DFT results

## KSbSeS in Cc, #9, (310) face
r2SCAN+rVV10 results
remark: may be polar
surface energy: 0.3 J/m2

## HfO2 in C2/m, #12
r2SCAN meta-GGA results
theoretical band gap: 4.8 eV
measured: HfO2 (phase not stated): band gap 5.8 eV

## Sr6CaY2O9 in P-31m, (10-11) surface
r2SCAN+rVV10 results
work function: 2.9 eV

## Zn2AuInTe4 in I-4, #82, temperature: 600, bands: hse06, carriers: holes, doping: 19
strained cells' levels (r2SCAN, without spin-orbit coupling) results
holes' deformation potential: 2.4 eV

## SrBiFeTiO6 in Pc, #7
r2SCAN+U results
volume: 12 Å³/atom

## HgTe2 in P-421m
HSE06 hybrid DFT results
theoretical least direct gap: 1.61 eV

## BaSi4O9 in P-6c2, #188
HSE06 hybrid DFT results
formation energy: -3.0 eV/atom

## Y2Au6Cd in Immm, #71
r2SCAN meta-GGA results
density: 13.41 g/cm³
energy above competing phases: 41 meV/atom
cohesive energy: 3.95 eV/atom
states at Fermi level: 0.35 per eV per atom

## As2Te2Se in P2_1, #4
r2SCAN+rVV10 results
theoretical band gap: 0.6 eV
measured: As2Te2Se (amorphous): optical gap 0.89 eV (optical absorption edge)

## Na2MgGeTe4 in I-4, #82
r2SCAN+rVV10 with the gap of HSE06, with independent particles results
film's extinction coefficient k at 248 nm: 1.67
film's refractive index n at 248 nm: 2.69

## Cs5KTi2O7 in Pc, #7
r2SCAN meta-GGA results
formation energy: -2.4 eV/atom

## YRuGeH in P4/nmm
r2SCAN meta-GGA results
density: 7.22 g/cm³
energy above competing phases: 10 meV/atom
cohesive energy: 4.89 eV/atom
states at Fermi level: 0.37 per eV per atom

## InAs in Pbam, #55
r2SCAN+rVV10 results
formation energy: -0.3 eV/atom
measured: InAs (zincblende, F-43m): formation enthalpy -57.7 kJ/mol (300 K)

## CaBi3Ge3Sb5O24 in P3, #143
r2SCAN meta-GGA results
formation energy: -1.7 eV/atom

## CoNi in Pm-3m, (210) surface
r2SCAN meta-GGA results
remark: perhaps lowered by a distortion
surface energy: 2.4 J/m2

## BeAlBS4 in I-4, #82
DD-r2SCANH results
theoretical band gap: 3.8 eV

## In2Al3As5 in Imm2
r2SCANh results
static dielectric constant: 11

## Rh2Sn3S3 in R-3, #148
r2SCAN+rVV10 results
density: 6.62 g/cm³
energy above competing phases: -48 meV/atom
cohesive energy: 4.56 eV/atom

## Cs2W3Mo3Te3Se3 in P-6, #174, temperature: 300
r2SCAN+rVV10 results
lattice thermal conductivity along c at 300 K by the Boltzmann equation in r2SCAN: 4.51 W/(m K)

## KCuO2 in P4/mbm, #127
r2SCAN+U results
volume: 14 Å³/atom
measured: KCuO2 (Cmcm): volume 17.33 Å³/atom (diffraction)

## Li2Hf6CON6 in Fm-3m, #225
r2SCAN, for the best-conducting or the mean polarisation results
energy of the lowest plasmon for the best-conducting or the mean polarisation: 1.77 eV

## CaCo5O10 in C2/c, #15
r2SCAN+U results
volume: 12 Å³/atom

## CaCu2SnGeTe4 in R3m, #160
r2SCAN+rVV10 results
theoretical band gap: 0.7 eV

## La2MnHfO6 in P21/c, temperature: 300
r2SCAN+U results
remark: without scattering by spins
lattice thermal conductivity in its best direction at 300 K by the Boltzmann equation in r2SCAN+U: 3.19 W/(m K)
mean lattice thermal conductivity with one isotope of each element at 300 K by the Boltzmann equation in r2SCAN+U: 2.89 W/(m K)
lattice thermal conductivity along a at 300 K by the Boltzmann equation in r2SCAN+U: 3.15 W/(m K)
lattice thermal conductivity along b at 300 K by the Boltzmann equation in r2SCAN+U: 2.70 W/(m K)
lattice thermal conductivity along c at 300 K by the Boltzmann equation in r2SCAN+U: 2.82 W/(m K)